{"formula": "GaPGeS", "sg": "P3m1", "xc": "PET-OMat-S+D3(BJ) (machine-learned potential)", "volume [Å³ per atom]": 21.1}
{"formula": "NbRhSi (niobium rhodium silicide)", "sg": "F-43m, cubic", "xc": "SevenNet-l3i5+D3(BJ) (machine-learned potential)", "volume [Å³ per atom]": 16.6, "lab value": "NbRhSi (Pnma): volume 14.48 Å³/atom (diffraction)"}
{"formula": "Sr2PtO4 (strontium platinum oxide)", "sg": "Cmmm, orthorhombic", "xc": "r2SCAN meta-GGA", "volume [Å³ per atom]": 16.9}
{"formula": "HgO6Ra2Se", "sg": "Fm-3m, cubic", "xc": "GGA-PBEsol", "volume [Å³ per atom]": 14.5}
{"formula": "wolframite-type O4ScTa", "case": "ε_biax = -0.75% in the (010) plane", "xc": "HSE12s", "volume [Å³ per atom]": 11.4}
{"formula": "Al2Ga2NAs3", "sg": "Pmm2", "xc": "PET-OMat-S (machine-learned potential)", "volume [Å³ per atom]": 19.8}
{"formula": "zinc-blende BP", "sg": "F-43m", "case": "-2.4% uniaxial strain along [001]", "xc": "r²SCANh", "volume [Å³ per atom]": 11.4, "lab value": "unstrained BP (F-43m): volume 11.68 Å³/atom (diffraction)"}
{"formula": "GeHf2SiTa2", "sg": "P4mm, tetragonal", "xc": "GGA-PBEsol", "volume [Å³ per atom]": 17.3}
{"formula": "BaLaAgS3", "sg": "Cmcm", "xc": "HSE06 hybrid DFT", "volume [Å³ per atom]": 26.4}
{"formula": "ullmannite-type IrSbSe", "xc": "r2SCAN meta-GGA", "volume [Å³ per atom]": 20.1}
{"formula": "CN", "sg": "Pnnm, orthorhombic", "xc": "GGA-PBEsol", "volume [Å³ per atom]": 6.1}
{"formula": "V-Mo compound V2Mo3", "sg": "R-3m, rhombohedral", "xc": "r2SCAN meta-GGA", "volume [Å³ per atom]": 14.6}
{"formula": "BaCrNiAs2 (barium chromium nickel arsenide)", "sg": "I-4m2, tetragonal", "case": "pressure: 16 GPa", "xc": "r2SCAN meta-GGA", "volume [Å³ per atom]": 17.8}
{"formula": "Sr2AlNbO6 (strontium aluminum niobium oxide)", "sg": "I4/m, tetragonal", "case": "uniaxial strain ε = -2.4% along [110]", "xc": "GGA-PBEsol", "volume [Å³ per atom]": 11.6}
{"formula": "LiAgAl2Se4", "sg": "I-42m", "xc": "r2SCAN meta-GGA", "volume [Å³ per atom]": 23.7}
{"formula": "BaLuCuSe3 (barium lutetium copper selenide)", "sg": "Cmcm, orthorhombic", "xc": "HSE06 hybrid DFT", "volume [Å³ per atom]": 25.4}